{"formula": "HfCuCsTe₃", "sg": "Cmcm, No. 63", "xc": "r²SCAN+rVV10", "heat of formation [eV atom⁻¹]": -0.93}
{"formula": "Bi₄Cl₃F", "sg": "Cm, No. 8", "xc": "r²SCAN+D4", "net magnetization [μB/atom]": 0.00}
{"formula": "Li₃PH₅B", "sg": "Cm, No. 8", "xc": "r2SCAN meta-GGA", "net magnetization [μB/atom]": 0.00}
{"formula": "RhNaO₂", "sg": "P6₃mc, No. 186", "xc": "r2SCAN meta-GGA", "crystallographic density Dx [g/cm³]": 5.99, "formation energy with respect to competing phases [meV atom⁻¹]": 36, "cohesive energy of the solid [eV atom⁻¹]": 4.36}
{"formula": "CaSr₂H₆", "sg": "P3̄m1, No. 164", "xc": "r²SCAN+rVV10", "heat of formation [eV atom⁻¹]": -0.64}
{"formula": "Na3Bi4", "sg": "I-43d", "xc": "r²SCAN+rVV10", "mean atomic volume [Å3/atom]": 30.1}
{"formula": "CaBa₂SeO₆", "sg": "Fm3̄m, No. 225", "xc": "r2SCAN meta-GGA", "crystallographic density Dx [g/cm³]": 5.89, "formation energy with respect to competing phases [meV atom⁻¹]": -58, "cohesive energy of the solid [eV atom⁻¹]": 4.95}
{"formula": "L21 SnTiPd₂", "xc": "r2SCAN meta-GGA", "energy width of the hyperbolic regime [eV]": 0.00, "C*ab": 7, "lightness index L*": 75, "a*": -5, "b* color value (+ yellow, − blue)": 5, "minimum plasma frequency over polarization directions [eV]": 3.75}
{"formula": "SrKSbO₃", "sg": "R3m, No. 160", "case": "wavelength: 1064", "xc": "at 1064 nm, r²SCAN carried to HSE06's gap by Miller's rule", "effective NLO coefficient at 1064 nm for optimised phase-matching angles [pm/V]": 0.00, "nonlinear optical figure of merit d²/n³ for phase matching at 1064 nm [pm²/V²]": 0.00, "powder SHG coefficient at 1064 nm [pm/V]": 2.21, "largest second-harmonic d coefficient for all-parallel polarisations at a fundamental wavelength of 1064 nm [pm/V]": 3.40}
{"formula": "ZnBeHf", "sg": "P6̄m2, No. 187", "xc": "r2SCAN meta-GGA", "heat of formation [eV atom⁻¹]": -0.22}
{"formula": "Ru₂YbLa₂", "sg": "Cmmm, No. 65", "xc": "DFT (PBE)", "crystallographic density Dx [g/cm³]": 8.26, "formation energy with respect to competing phases [meV atom⁻¹]": 135, "cohesive energy of the solid [eV atom⁻¹]": 4.80, "density of states at the Fermi energy [per eV per atom]": 1.59}
{"formula": "BeCuScP₂", "sg": "P3m1, No. 156", "xc": "r2SCAN meta-GGA", "heat of formation [eV atom⁻¹]": -0.85}
{"formula": "AuBi₂GeTe₅", "sg": "P2/m, No. 10", "xc": "r²SCAN+rVV10", "heat of formation [eV atom⁻¹]": -0.13}
{"formula": "UCr₂O₆", "sg": "P3̄1m, No. 162", "xc": "HSE06 hybrid DFT", "theoretical energy band gap [eV]": 2.73}
{"formula": "AuMgAc₂O₆", "sg": "C2/m, No. 12", "xc": "r2SCAN meta-GGA", "crystallographic density Dx [g/cm³]": 9.42, "cohesive energy of the solid [eV atom⁻¹]": 5.39}
{"formula": "LiCuCN2", "sg": "Pccm", "xc": "r2SCAN meta-GGA", "mean atomic volume [Å3/atom]": 12.7}
{"formula": "ZrUK₂O₆", "sg": "Fm3̄m, No. 225", "xc": "r2SCAN meta-GGA", "mean atomic volume [Å3/atom]": 14.7}
{"formula": "K2NiSe2", "sg": "Immm", "xc": "r²SCAN+rVV10", "pressure dependence of the mean index of refraction d⟨n⟩/dP [10⁻³ per GPa]": 9.76, "highest photoelastic stress coefficient [per TPa]": 44.8, "max. AOFM for longitudinal acoustic waves [10⁻¹⁵ s³/kg]": 37.64, "largest Brillouin scattering figure of merit n⁷p²/ρv [10⁻⁹ m² s/kg]": 1287.1}
{"formula": "Pt₄PaTh", "sg": "I4mm, No. 107", "xc": "DFT (PBEsol)", "resistivity ρ at 300 K [micro-ohm cm]": 7.4}
{"formula": "Ge3Ir2Te3", "sg": "R-3", "xc": "r²SCAN+rVV10", "electron density-of-states effective mass [mₑ]": 0.54, "electron effective mass in the lightest direction [mₑ]": 0.28, "heaviest principal electron mass [mₑ]": 0.41, "energy separation to the next conduction band at the CBM [eV]": 0.00, "valence-band DOS effective mass [mₑ]": 0.10, "mh* along the lightest direction [mₑ]": 0.11}
{"formula": "ZrCaAs", "sg": "I4/mmm, No. 139", "xc": "r²SCAN+rVV10", "heat of formation [eV atom⁻¹]": -1.03}
{"formula": "BiTe", "sg": "P-3m1", "measured": "volume = 33.89 Å³/atom (diffraction)", "xc": "r²SCAN+rVV10", "mean atomic volume [Å3/atom]": 34.9}
{"formula": "NbLiRb₂O₄", "sg": "Cmc2₁, No. 36", "xc": "r2SCAN meta-GGA", "heat of formation [eV atom⁻¹]": -2.44}
{"formula": "PtTl₇Se₈", "sg": "Fm3̄m, No. 225", "xc": "r2SCAN meta-GGA", "heat of formation [eV atom⁻¹]": -0.32}